Simulation summary

According to GGA-PBEsol, MnPd2Pt (space group P4/mmm) has a lowest zone-center optical phonon frequency (negative if imaginary) of 132.8 cm^-1.
According to SOGGA, MoNiGa (space group Imma, no. 74) has a DOS near EF (about ±0.2 eV) of 0.558 states/eV per atom.
According to GGA-PBEsol, Mg3Ca (space group I4/mmm, no. 139) has a volume of 26.4 Å3/atom.
According to optPBE-vdW, ZrTa2Ru (space group P4mm) (remark: without LO-TO splitting) has a highest phonon wavenumber at q = 0 (without LO–TO splitting) of 214 cm^-1.
At the BEEF-vdW level, D022 VPt3 (space group I4/mmm) (+2% biaxial strain in the (100) plane) shows a net spin moment of 0.20 Bohr magnetons per atom. In experiments on unstrained VPt3 (I4/mmm), the saturation moment per atom is 0.025 μB (4.2 K, high-field magnetization to 150 kOe).
According to optB88-vdW, BiSO (space group I4/mmm, no. 139) has an electron effective mass of 0.31 m_0.
At the r²SCAN level, Sc4ZrZn (space group P4/mmm, no. 123) shows a cell length a of 3.262 angstrom, a lattice parameter c of 12.76 angstrom, a calculated density of 4.114 g/cm³, a ⟨dNN⟩ of 3.024 angstrom and a mean bond length at the Zn site for 8-fold coordination of 2.860 angstrom.
At the GGA-PBEsol level, AuSbS (space group Pmn21, no. 31) shows a volume of 23.6 Å3/atom.
According to r²SCAN, Ba2IrO4 (space group I4/mmm, no. 139) (remark: without LO-TO splitting) has a highest phonon wavenumber at q = 0 (without LO–TO splitting) of 551 cm^-1.
According to AM05, RbBaSb (space group P63/mmc, no. 194) has a formation energy of -0.88 eV per atom.
According to GGA-PBEsol, Mg2ScTaO6 (space group R3, no. 146) (-0.75% biaxial strain in the (0001) plane) has a total energy per atom referenced to zero strain of 1.354 meV atom⁻¹ and an average in-plane stress (tensile positive) of -2.661 GPa.
According to mBJ, Ag2CdSiSeTe3 (space group Cm, no. 8) has a calculated bandgap energy of 0.99 eV.
According to PET-OMat-S (machine-learned potential), AlB2P3 (space group P3m1, no. 156) has a volume of 14.5 Å3/atom.
According to r²SCAN, Ba2SrRuO6 (space group I4/m) (remark: not the ground state) has a DOS near EF (about ±0.2 eV) of 0.473 states/eV per atom, a spin polarization near the Fermi level of 100 % and a largest atomic spin magnetic moment of 1.204 Bohr magnetons.
At the HSE level, SrBaBr2 (space group R-3m, no. 166) shows a formation energy of -1.66 eV per atom.
At the MACE-MPA-0 (machine-learned potential) level, BaIr2Ru (space group R3m, no. 160) shows a stiffness matrix element C44 of 14.68 GPa and a Poisson's ratio from the Hill-averaged bulk and shear moduli of 0.319.